{"compound": "VIn2AlO6", "space_group": "R3", "method": "AM05", "magnetic moment per atom [Bohr magnetons per atom]": 0.2}
{"compound": "CoMn7", "space_group": "R-3m, #166", "method": "PBEsol", "magnetic moment per atom [Bohr magnetons per atom]": 1.2}
{"compound": "Co3Cu3Al2", "space_group": "Amm2", "system": "+1.5% biaxial strain in the (001) plane, other dimensions held", "method": "PBEsol", "magnetic moment per atom [Bohr magnetons per atom]": 0.3}
{"compound": "Ni2IrV2Si4", "space_group": "P3m1, #156", "system": "uniaxial [0001] strain of +2%", "method": "AM05+SOC", "magnetic moment per atom [Bohr magnetons per atom]": 0.2}
{"compound": "MnCuSrGe2", "space_group": "I-4m2, #119", "system": "uniaxial [001] strain of +3%", "method": "LDA", "magnetic moment per atom [Bohr magnetons per atom]": 0.5}
{"compound": "NbFeF6", "space_group": "Fm-3m, #225", "system": "alternating spin-up and spin-down (111) planes", "method": "PBEsol", "magnetic moment per atom [Bohr magnetons per atom]": 0.0}
{"compound": "Ru2CeAs2", "space_group": "I4/mmm, #139", "system": "(001)-plane biaxial strain: +1%", "method": "LDA", "magnetic moment per atom [Bohr magnetons per atom]": 0.1, "experiment": "unstrained Ru2CeAs2 (I4/mmm): saturation moment per atom 0.234 μB (powder, in a saturating field, along c, 2 K, high-field magnetisation along the easy axis)"}
{"compound": "CrBaF6", "space_group": "R-3m, #166", "system": "FM", "method": "SOGGA", "magnetic moment per atom [Bohr magnetons per atom]": 0.2}
{"compound": "CaWMnP2", "space_group": "I-4m2", "system": "-1% uniaxial strain along [100]", "method": "PBEsol", "magnetic moment per atom [Bohr magnetons per atom]": 0.4}
{"compound": "CsRbCdNiF6", "space_group": "F-43m", "system": "spins alternating (001) planes", "method": "MS0", "magnetic moment per atom [Bohr magnetons per atom]": 0.0}
{"compound": "FeI3", "space_group": "R-3, #148", "method": "HSE06", "magnetic moment per atom [Bohr magnetons per atom]": 1.2}
{"compound": "AlFeMn2V2", "space_group": "Cmcm, #63", "system": "at the lattice parameters of Nb2Mn2FeAl", "method": "r²SCAN", "remark": "doubtful", "magnetic moment per atom [Bohr magnetons per atom]": 0.5}
{"compound": "CuCl2", "system": "2D form", "method": "r²SCAN", "magnetic moment per atom [Bohr magnetons per atom]": 0.3}
{"compound": "Fe3W2Si", "space_group": "P63/mmc, #194", "system": "uud state", "method": "rMS-RPBEl", "magnetic moment per atom [Bohr magnetons per atom]": 0.2}
{"compound": "CoMn4Ta5", "space_group": "P4/mmm, #123", "system": "at p = 16 GPa", "method": "mBEEF", "magnetic moment per atom [Bohr magnetons per atom]": 0.2}
{"compound": "ZrNiLa2O6", "space_group": "R-3, #148", "system": "at the lattice parameters of La2NiTiO6", "method": "r²SCAN", "magnetic moment per atom [Bohr magnetons per atom]": 0.2}
{"compound": "Au2U", "space_group": "P6/mmm, #191", "method": "r²SCAN", "remark": "not the ground state; doubtful: it relaxed to a cell whose proportions differ from the given one's by over 8%", "magnetic moment per atom [Bohr magnetons per atom]": 0.8}
{"compound": "Mn3B7O13Br", "space_group": "F-43c, #219", "system": "uud state", "method": "TASK", "magnetic moment per atom [Bohr magnetons per atom]": 0.2}
{"compound": "In4Fe3Mn", "space_group": "P4/mmm, #123", "method": "PBEsol", "magnetic moment per atom [Bohr magnetons per atom]": 1.2}
{"compound": "RhFeBaO6", "space_group": "P312, #149", "system": "at p = 1.5 GPa", "method": "LDA", "magnetic moment per atom [Bohr magnetons per atom]": 0.1}
{"compound": "TlPrS2", "space_group": "R-3m", "system": "on the lattice of KPrS2", "method": "PBEsol+SOC", "magnetic moment per atom [Bohr magnetons per atom]": 0.5}
{"compound": "A-type Pu2O3", "method": "PBEsol+U", "magnetic moment per atom [Bohr magnetons per atom]": 2.0}
{"compound": "AlGaFe", "space_group": "P42/mmc, #131", "method": "LAK", "remark": "not the ground state", "magnetic moment per atom [Bohr magnetons per atom]": 0.5}
{"compound": "MnNi3Y2Ge4", "space_group": "P-4m2, #115", "method": "v2-sregTM", "magnetic moment per atom [Bohr magnetons per atom]": 0.3}